Crystal; Symmetry; System; experimental value; Theory; Remark; Result
AsSbSeTe₂; R3m; -; -; PBE+D3(BJ); -; "lattice constant a 4.068 Å; lattice constant c 28.77 Å; density 6.413 g/cm³; mean distance to the nearest neighbour 2.885 Å"
Sn₂SbPCl₂; -; 2D sheet, constrained to the Sn₂AsPCl₂ lattice; -; r2SCAN+SOC; doubtful; ionization energy 4.91 eV
hexagonal cadmium(II) telluride; -; wurtzite input cell; CdTe (F-43m): volume 34.01 Å³/atom (diffraction); bond-order (force field); -; volume 34.1 Å³ per atom
VNbCB; R3m; ε_[0001] = +1%, uniaxial; -; PW91; -; "density of states within about 0.2 eV of the Fermi level 0.497 states/eV per atom; mean Fermi velocity 3.551 10⁵ m/s; energy relative to the unstrained cell 1.016 meV/atom; uniaxial stress, positive in tension 3.219 GPa"
In₆TeS₂Se₃; -; 2D sheet, biaxially strained in plane by -1.2%; -; HSE06@PBE; doubtful; electron affinity 4.02 eV
GaAl2N3; P63mc; -; -; PBE+D4; -; electron effective mass 0.25 electron masses
W₁₀GeSi₅; Fmm2; under uniaxial strain of +3.6% in the [010] direction, other dimensions fixed; -; r2SCAN+rVV10; -; density of states within about 0.4 eV of the Fermi level 0.541 states/eV per atom
SnSi₅C₆; P3m1; ε_[0001] = -3%, uniaxial; -; SevenNet-l3i5 (machine-learned potential); -; volume 11.2 Å³ per atom